{"compound": "MgPd4Te", "space_group": "#38", "method": "r2SCAN meta-GGA", "absorption of a small sphere in water (400 to 700 nm) [μm²/μm³]": 20, "absorption of a small sphere in water (700 to 1350 nm) [μm²/μm³]": 5.2}
{"compound": "TlMnScS3", "space_group": "#63", "method": "r2SCAN meta-GGA", "mean spins with what they induce (Mn) [μB]": 4.83}
{"compound": "Ba2InGe2", "space_group": "#12", "method": "r2SCAN meta-GGA", "mean Bader basin volume (Ba) [Å³]": 30.2, "mean Bader basin volume (In) [Å³]": 33.3, "mean Bader basin volume (Ge) [Å³]": 33.8}
{"compound": "Ca2Ag3Sn", "space_group": "#69", "method": "r2SCAN meta-GGA", "nearest neighbours (Ag–Ag) [Å]": 2.74, "nearest neighbours (Ag–Sn) [Å]": 2.76, "nearest neighbours (Ca–Ag) [Å]": 3.26}
{"compound": "CsS2O4", "space_group": "P21/c", "method": "r2SCAN meta-GGA", "nearest neighbours (S–O) [Å]": 1.45, "nearest neighbours (S–S) [Å]": 2.13, "nearest neighbours (Cs–O) [Å]": 3.08}
{"compound": "CaCO3", "space_group": "#2", "method": "r2SCAN meta-GGA", "field gradient Vzz (Ca) [×10²¹ V/m²]": -1.48, "field gradient's asymmetry (Ca)": 0.94, "quadrupole coupling size (Ca) [MHz]": 1.46, "highest NQR line (Ca) [MHz]": 0.283, "field gradient Vzz (C) [×10²¹ V/m²]": 3.14, "field gradient's asymmetry (C)": 0.08, "measured": "CaCO3 (Pnma): quadrupole coupling = 0.25 MHz (for Ca, give or take 0.05, for ⁴³Ca, by solid-state nuclear magnetic resonance, on powdered pearl and coral)"}
{"compound": "Fe4Rh", "space_group": "C2/m", "method": "r2SCAN meta-GGA", "mean Bader basin volume (Fe) [Å³]": 11.6, "mean Bader basin volume (Rh) [Å³]": 16.0}
{"compound": "Y2Rh3Pt", "space_group": "#166", "method": "r2SCAN meta-GGA", "bulk modulus [GPa]": 171}